Compound & Space group & Case & Method & Remark & Result & expt. \\
\hline
cubic LaSm₃N₄ & Pm3̄m & -2.4% uniaxial strain along [110] & DFT-HSE06 & - & largest local spin magnetic moment μ_spin 4.966 μB & - \\
hexagonal LaCu₂Ga & P6₃/mmc & - & DFT-HSE06 & - & average DOS within approximately ±0.2 eV of the Fermi level 0.561 states/eV per atom & - \\
In4Te3 & Pnnm & -1.5% biaxial strain in the (100) plane & DFT-PBEsol & - & V/N 30.5 Å^3/atom & unstrained In4Te3 (Pnnm): volume 31.62 Å³/atom (diffraction) \\
monoclinic Ga₃S₄ & C2/m & - & DFT-PBEsol & without LO-TO splitting & highest phonon wavenumber at q = 0 (without LO–TO splitting) 317 cm^-1 & - \\
rhombohedral HfWCSi & R3m & - & SevenNet-l3i5 (machine-learned potential) & - & elastic stiffness c44 75.13 GPa; ν_VRH 0.354; v_L (polycrystal) 4.840 km s⁻¹; transverse elastic wave velocity in the polycrystal 2.298 km s⁻¹; elastic-constant Debye temperature T_D 316.9 K & - \\
NbSi & F-43m & - & rSCAN & - & average DOS within approximately ±0.4 eV of the Fermi level 0.901 states/eV per atom & - \\
orthorhombic Cs₂Cu₂ZrTe₄ & C222 & -0.75% biaxial strain in the (001) plane & DFT-PBEsol & - & V/N 31.8 Å^3/atom & - \\
orthorhombic C₆H₃I₃ & P2₁2₁2₁ & at 6 GPa & rVV10 & - & theoretical direct gap E_g,dir 2.262 eV & - \\
hexagonal Sc₂BiSb & P6̄m2 & - & DFT-HSE06 & - & theoretical E_g 0.00 eV & - \\
orthorhombic BaEuAg₂Cu₂Ge₄ & C222 & - & DFT-r2SCAN & - & magnetic moment per atom 0.68 μB/atom & - \\
Ni2ZrTi & C2/m & at 5 GPa & EAM (force field) & doubtful: it relaxed to a cell whose proportions differ from the given one's by over 8% & V/N 14.4 Å^3/atom & - \\
monoclinic AgCuSnTe₃ & P2₁/m & - & DFT-r2SCAN & - & V/N 26.6 Å^3/atom & - \\